First-principles data

Crystal, Space group, Method, Volume [Å³ per atom], measured
O3SrTi, #148, HSE06 hybrid DFT, 13.2, O3SrTi (Pm-3m): volume = 11.85 Å³/atom (diffraction)